* hexagonal TeZn in P63mc: PBEsol+D3(BJ) C33 102.3 GPa, C44 16.64 GPa, Poisson's ratio from the Hill-averaged bulk and shear moduli 0.341, polycrystalline longitudinal sound velocity 3.821 km s⁻¹, polycrystalline transverse sound velocity 1.877 km s⁻¹, Debye temperature ΘD from the average sound velocity 209.1 K [experiment: TeZn (F-43m): Poisson's ratio 0.3 (isotropic average of measured elastic constants), longitudinal speed of sound 3.8 km/s (298 K); TeZn (zincblende, F-43m): Debye temperature 223 K (from elastic constants, low-temperature limit)]
* wurtzite CdSe in P63mc: DFT-PBEsol C33 82.27 GPa, C44 12.86 GPa, Poisson's ratio from the Hill-averaged bulk and shear moduli 0.368, polycrystalline longitudinal sound velocity 3.574 km s⁻¹, polycrystalline transverse sound velocity 1.632 km s⁻¹, Debye temperature ΘD from the average sound velocity 179.7 K [experiment: C33 83.55 GPa (hexagonal, single crystal, 298 K), C44 13.2 GPa, Poisson's ratio 0.37, longitudinal speed of sound 3.68 km/s (polycrystal, 295 K, ultrasonic pulse-echo), transverse speed of sound 1.59 km/s, Debye temperature 181 K]
* MoSSe in P-3m1: PBE+D3(BJ) C33 65.74 GPa, C44 20.98 GPa, Poisson's ratio from the Hill-averaged bulk and shear moduli 0.207
* AlO4Ta in I41/amd: DFT-PBEsol C33 468.9 GPa, C44 88.86 GPa, Poisson's ratio from the Hill-averaged bulk and shear moduli 0.330, polycrystalline longitudinal sound velocity 7.387 km s⁻¹, polycrystalline transverse sound velocity 3.720 km s⁻¹, Debye temperature ΘD from the average sound velocity 565.8 K
* LaScTe3 in P3m1: PBE+D3(BJ) C33 33.67 GPa, C44 2.44 GPa, Poisson's ratio from the Hill-averaged bulk and shear moduli 0.412
* alpha-GeTe in R3m: DFT-PBEsol C33 58.60 GPa, C44 43.08 GPa, Poisson's ratio from the Hill-averaged bulk and shear moduli 0.196, polycrystalline longitudinal sound velocity 3.772 km s⁻¹, polycrystalline transverse sound velocity 2.320 km s⁻¹, Debye temperature ΘD from the average sound velocity 257.4 K [experiment: Poisson's ratio 0.27 (resonant ultrasound spectroscopy at room temperature), longitudinal speed of sound 3437 m/s, transverse speed of sound 1.74 km/s (polycrystal, 300 K, resonant ultrasound), Debye temperature 166 K (calorimetric, low-temperature limit)]
* S2W in P63/mmc, on the lattice of WSe2: DFT (LDA) C33 7.57 GPa, C44 10.66 GPa, Poisson's ratio from the Hill-averaged bulk and shear moduli 0.133
* GaAlO3 in R3m: DFT-PBEsol C33 376.8 GPa, C44 113.8 GPa, Poisson's ratio from the Hill-averaged bulk and shear moduli 0.295, polycrystalline longitudinal sound velocity 8.374 km s⁻¹, polycrystalline transverse sound velocity 4.514 km s⁻¹, Debye temperature ΘD from the average sound velocity 706.2 K
* LiMo3Se6 in P-3m1: GFN1-xTB (tight binding) (remark: doubtful: it relaxed to a cell whose proportions differ from the given one's by over 8%) C33 103.0 GPa, C44 18.02 GPa
* MgGa2GeN4 in I-4: DFT-PBEsol C33 252.2 GPa, C44 134.7 GPa
* Ga3AlP4 in P-4m2, on the lattice of Ga3AlAs4: DFT-r2SCAN C33 101.9 GPa, C44 58.51 GPa, Poisson's ratio from the Hill-averaged bulk and shear moduli 0.137, polycrystalline longitudinal sound velocity 5.979 km s⁻¹, polycrystalline transverse sound velocity 3.877 km s⁻¹, Debye temperature ΘD from the average sound velocity 446.6 K
* SiSSe in P3m1: optB88-vdW C33 37.58 GPa, C44 10.00 GPa